C18H16B2F8N4 (P-1): calculated and measured properties

Volume
- measured: 10.11 Å³/atom (180 K, diffraction)
- calculated, r²SCAN+rVV10: 9.35 Å³/atom